We ran HSE03 on AlTa3C (Cmcm) and found that its average volume per atom is 14.7 Å^3/atom.
In the lab, Al2GaN3 (alloy, P63mc) shows a band gap of 4.87 eV (film, optical transmittance and reflectance). When Al2GaN3 (I4/mmm) ((001) in-plane biaxial strain of -1.6%) is calculated with mTASK, the calculated Eg (direct) is 4.983 eV.
We ran DFT (PBEsol) on RbYS2 (R3m) (remark: without LO-TO splitting) and found that its highest Γ-point phonon frequency is 269 cm-1.
We ran DFT (PBEsol) on Ru3Cu2Al5 (P2/m) and found that its ΔEf is -0.56 eV/atom.
When TiNiCuAl (F-43m) (at 8 GPa) is calculated with DFT (r2SCAN), the average volume per atom is 12.3 Å^3/atom.
We ran hybrid DFT (HSE06) on Li6OTe2 (P-3m1) and found that its calculated band-gap energy is 2.38 eV.
We ran DFT (PBEsol) on MgHfZrZn (P4mm) and found that its calculated band-gap energy is 0.00 eV.
When InPd2Mn (Fm-3m) is calculated with LAK, the calculated band-gap energy is 0.00 eV.
We ran hybrid DFT (HSE06) on Mg2SiGeP3Bi (P1) (remark: doubtful: it includes the strain energy of another functional's geometry) and found that its energy of mixing ΔE_mix (reference states: Mg2Si2P3Bi and Mg2Ge2P3Bi, both in space group C2) is -0.831 meV atom⁻¹.
When Sn2Cu2Ca (C2/m) (ε_[001] = -1.5%, uniaxial) is calculated with MACE-MPA-0 (machine-learned potential), the lowest Γ-point phonon frequency excluding acoustic modes (imaginary reported as negative) is 79.57 cm-1.
We ran hybrid DFT (HSE06) on BiMg2Ag3O6 (C2/m) (using the Na3Mg2BiO6 cell parameters) (remark: doubtful) and found that its calculated band-gap energy is 0.97 eV.
We ran DFT (r2SCAN) on Al8CoPtNi2 (C2/m) and found that its D(E) averaged from about 0.4 eV below to about 0.4 eV above EF is 0.310 states/eV per atom and its Γ-point frequency of the computational cell's topmost phonon branch is 389.1 cm-1.
We ran MS0 on PdSiF6 (R-3m) (remark: doubtful: it relaxed to a cell whose proportions differ from the given one's by over 8%) and found that its average volume per atom is 18.5 Å^3/atom.
We ran DFT (LDA) on InZrSe (P4/nmm) and found that its D(E) averaged from about 0.2 eV below to about 0.2 eV above EF is 0.499 states/eV per atom.
We ran HSEsol on AlCdSiN3 (P2_1) ((100) in-plane biaxial strain of +3%) and found that its lowest Γ-point phonon frequency excluding acoustic modes (imaginary reported as negative) is 111.9 cm-1.
We ran DFT (r2SCAN) on AgC2N3 (silver dicyanamide) (Pnma) (ε_[001] = -1%, uniaxial) (remark: without LO-TO splitting) and found that its highest Γ-point phonon frequency is 2353 cm-1.